DFT results

NiGa2S4 (I-4, tetragonal)
functional: MACE-MPA-0 (machine-learned potential)
polycrystalline shear modulus in the Voigt-Reuss-Hill approximation: 17.49 GPa
modulus of elasticity (Hill average): 45.40 GPa
elastic stiffness c11: 45.21 GPa
elastic stiffness c12: 30.83 GPa
elastic stiffness c13: 31.79 GPa
elastic stiffness c33: 62.47 GPa

ZrIrRhNi (Pmmm, orthorhombic)
functional: SevenNet-l3i5 (machine-learned potential)
polycrystalline shear modulus in the Voigt-Reuss-Hill approximation: 62.32 GPa
modulus of elasticity (Hill average): 168.6 GPa
isotropic Poisson ratio (VRH): 0.353
vL (polycrystal): 4.741 km s⁻¹
speed of sound (shear waves, polycrystal): 2.261 km s⁻¹
elastic Debye temperature θD: 305.9 K

InAl3SbAs3 (P3m1, trigonal)
functional: PET-OMAD-S (machine-learned potential)
polycrystalline shear modulus in the Voigt-Reuss-Hill approximation: 29.38 GPa
modulus of elasticity (Hill average): 75.58 GPa
elastic stiffness c11: 99.44 GPa
elastic stiffness c12: 43.68 GPa
elastic stiffness c13: 30.69 GPa
elastic stiffness c33: 121.6 GPa

BaBe2PAs (I4mm)
functional: DFT-PBEsol
polycrystalline shear modulus in the Voigt-Reuss-Hill approximation: 45.23 GPa
modulus of elasticity (Hill average): 111.1 GPa
elastic stiffness c11: 148.9 GPa
elastic stiffness c12: 20.96 GPa
elastic stiffness c13: 40.93 GPa
elastic stiffness c33: 112.1 GPa

LaHgHfP3 (P21/m, monoclinic)
functional: MACE-MPA-0 (machine-learned potential)
polycrystalline shear modulus in the Voigt-Reuss-Hill approximation: 28.72 GPa
modulus of elasticity (Hill average): 75.33 GPa
isotropic Poisson ratio (VRH): 0.311
vL (polycrystal): 3.661 km s⁻¹
speed of sound (shear waves, polycrystal): 1.917 km s⁻¹
elastic Debye temperature θD: 229.1 K

Zn7S4Se3 (R3m, rhombohedral)
functional: PET-OMat-S (machine-learned potential)
polycrystalline shear modulus in the Voigt-Reuss-Hill approximation: 30.57 GPa
modulus of elasticity (Hill average): 78.84 GPa
elastic stiffness c11: 105.6 GPa
elastic stiffness c12: 45.96 GPa
elastic stiffness c13: 33.87 GPa
elastic stiffness c33: 123.8 GPa

Ba2CuAgO3 (Cm)
functional: MACE-MPA-0+D3(BJ) (machine-learned potential)
polycrystalline shear modulus in the Voigt-Reuss-Hill approximation: 15.91 GPa
modulus of elasticity (Hill average): 42.91 GPa
max. Γ phonon freq. (computed cell): 644.7 cm-1
isotropic Poisson ratio (VRH): 0.349
vL (polycrystal): 3.602 km s⁻¹
speed of sound (shear waves, polycrystal): 1.736 km s⁻¹

CdAg2SnS4 (I-4, tetragonal)
functional: PET-OMat-S (machine-learned potential)
polycrystalline shear modulus in the Voigt-Reuss-Hill approximation: 14.76 GPa
modulus of elasticity (Hill average): 40.32 GPa
elastic stiffness c11: 62.04 GPa
elastic stiffness c12: 45.01 GPa
elastic stiffness c13: 43.95 GPa
elastic stiffness c33: 60.30 GPa

K2ThI6 (P-31m, trigonal)
functional: PET-OMat-S+D3(BJ) (machine-learned potential)
polycrystalline shear modulus in the Voigt-Reuss-Hill approximation: 3.26 GPa
modulus of elasticity (Hill average): 8.59 GPa
elastic stiffness c11: 14.55 GPa
elastic stiffness c12: 5.93 GPa
elastic stiffness c13: 3.98 GPa
elastic stiffness c33: 13.49 GPa

Y2CuIr (P4/mmm, tetragonal)
functional: PET-OMAD-S (machine-learned potential)
polycrystalline shear modulus in the Voigt-Reuss-Hill approximation: 40.27 GPa
modulus of elasticity (Hill average): 106.9 GPa
max. Γ phonon freq. (computed cell): 193.2 cm-1
excess enthalpy over a mechanical mixture of Pm-3m YIr and Pm-3m YCu: -42.14 meV/atom
isotropic Poisson ratio (VRH): 0.328
vL (polycrystal): 4.135 km s⁻¹

rock-salt GaN
functional: DFT-r2SCAN
polycrystalline shear modulus in the Voigt-Reuss-Hill approximation: 164.5 GPa
modulus of elasticity (Hill average): 403.3 GPa
energy difference ΔE with respect to the wurtzite phase: 467.1 meV/atom
isotropic Poisson ratio (VRH): 0.226
vL (polycrystal): 7.935 km s⁻¹
experimental value: GaN (P63mc): shear modulus 120 GPa (isotropic average), Young's modulus 295 GPa (nanoindentation), Poisson's ratio 0.18 (single crystal, 298 K), longitudinal speed of sound 7.8 km/s (from the single-crystal elastic constants)

RbTaSI4 (C2)
functional: PET-OMat-S+D3(BJ) (machine-learned potential)
polycrystalline shear modulus in the Voigt-Reuss-Hill approximation: 9.85 GPa
modulus of elasticity (Hill average): 23.69 GPa
isotropic Poisson ratio (VRH): 0.202
vL (polycrystal): 2.243 km s⁻¹
speed of sound (shear waves, polycrystal): 1.370 km s⁻¹
elastic Debye temperature θD: 135.9 K

Be4HgS5 (R3m, rhombohedral)
functional: PET-MAD-S 1.6 (machine-learned potential)
polycrystalline shear modulus in the Voigt-Reuss-Hill approximation: 49.33 GPa
modulus of elasticity (Hill average): 123.4 GPa
elastic stiffness c11: 145.1 GPa
elastic stiffness c12: 44.11 GPa
elastic stiffness c13: 42.99 GPa
elastic stiffness c33: 200.8 GPa

Cd3Hg2Zn2Se7 (R3m, rhombohedral)
functional: PET-OMat-S (machine-learned potential)
polycrystalline shear modulus in the Voigt-Reuss-Hill approximation: 17.18 GPa
modulus of elasticity (Hill average): 45.75 GPa
elastic stiffness c11: 70.44 GPa
elastic stiffness c12: 32.04 GPa
elastic stiffness c13: 30.00 GPa
elastic stiffness c33: 82.36 GPa

GeSbSe3 (R-3)
functional: rVV10
polycrystalline shear modulus in the Voigt-Reuss-Hill approximation: 15.72 GPa
modulus of elasticity (Hill average): 40.47 GPa
elastic stiffness c11: 73.25 GPa
elastic stiffness c12: 26.29 GPa
elastic stiffness c13: 17.69 GPa
elastic stiffness c33: 36.05 GPa

InAl2GaAsBi3 (Pm, monoclinic)
functional: DFT-PBEsol
polycrystalline shear modulus in the Voigt-Reuss-Hill approximation: 19.20 GPa
modulus of elasticity (Hill average): 50.46 GPa
isotropic Poisson ratio (VRH): 0.314
vL (polycrystal): 3.341 km s⁻¹
speed of sound (shear waves, polycrystal): 1.741 km s⁻¹
elastic Debye temperature θD: 185.0 K